DFT results

C3 Hf2 Zr1 (space group P-3m1); DFT (PBE); lattice parameter a: 3.304 Å; c-axis length: 8.096 Å; D_calc: 10.51 g cm⁻³; nearest-neighbor distance averaged over all atoms: 2.334 Å; separation of the closest pair of atoms: 2.331 Å
Hf1 S3 (space group P2_1/m); PBE+D3(BJ); lattice parameter a: 5.045 Å; lattice parameter b: 3.573 Å; c-axis length: 8.875 Å; D_calc: 5.747 g cm⁻³; nearest-neighbor distance averaged over all atoms: 2.333 Å; lattice angle β of the conventional cell: 97.13 degrees [measured: a = 5.092, b = 3.595, c = 8.967 Å (diffraction, on the paper's own axes), density 5.7 g/cm³]
C5 Nb1 Ta2 Ti2 (space group R3m); DFT (r2SCAN); lattice parameter a: 3.128 Å; c-axis length: 38.26 Å
N2 Sc1 Ti1 (space group Pmmn), Zr substituting for Ti, 1 in 8; DFT (PBE); lattice parameter a: 3.101 Å; lattice parameter b: 4.403 Å; c-axis length: 6.236 Å; avg. dopant–NN distance (6 neighbors): 2.216 Å; relative change in volume per atom: 1.807 %
A15 Mo3Os; DFT (r2SCAN); lattice parameter a: 4.975 Å [measured: a = 4.968 Å]
Ga3P2As (space group Cmc21); DFT (PBEsol); lattice parameter a: 3.885 Å; lattice parameter b: 20.17 Å; c-axis length: 6.397 Å
rock-salt AgBr (space group Fm-3m); DFT (r2SCAN); lattice parameter a: 5.783 Å [measured: a = 5.76 Å]
Ga3 N2 P1 (space group P6_3mc), C substituting for N (site 1 of 2), 25% C; DFT (PBEsol); lattice parameter a: 3.349 Å; c-axis length: 17.38 Å; avg. dopant–NN distance (4 neighbors): 1.989 Å; relative change in volume per atom: 0.568 %
C1 Sn1 (space group P6_3mc), N substituting for C (site 2 of 2), 25% N; DFT (r2SCAN); lattice parameter a: 3.597 Å; c-axis length: 11.61 Å; avg. dopant–NN distance (4 neighbors): 2.187 Å; relative change in volume per atom: 1.089 %
α-quartz SiO2, N substituting for O, 5.56% N; DFT (PBEsol); lattice parameter a: 4.951 Å; c-axis length: 5.448 Å; avg. dopant–NN distance (2 neighbors): 1.708 Å; relative change in volume per atom: 0.740 %
O6 Sr2 Ta1 Ti1 (space group P4/mmm), Hf substituting for Ti, 1 in 4; DFT (r2SCAN); lattice parameter a: 4.006 Å; c-axis length: 8.016 Å; avg. dopant–NN distance (6 neighbors): 2.043 Å; relative change in volume per atom: 1.669 %
InGaTe2, sheet; DFT (PBEsol); lattice parameter a: 4.162 Å; geometric thickness (center to center of the outermost atoms): 5.278 Å